First-principles data

copper(I) arsenide (Cu₃As) in Pm3̄m, no. 221 | rev-vdW-DF2 | volume 25 Å³/atom; vs experiment: Cu3As (P-3c1): volume 13.48 Å³/atom (diffraction)
intermetallic PtNi in R3̄m, no. 166, -1% biaxial strain in the (11-20) plane | SevenNet-l3i5 (machine-learned potential) | volume 13 Å³/atom